First-principles data

GGA-PBE gives tetragonal NiAl (space group P4/mmm, #123) (lattice parameters set to TiAl values) a compression modulus of 28 GPa. Measurements on unstrained NiAl (Pm-3m) find a bulk modulus of 158 GPa. PET-MAD-S 1.6 (machine-learned potential) gives C40 NbSi2 (space group P6222, #180) a compression modulus of 162 GPa. When NbSi2 (P6222) is measured, the bulk modulus is 191.5 GPa (single crystal, resonant ultrasound spectroscopy).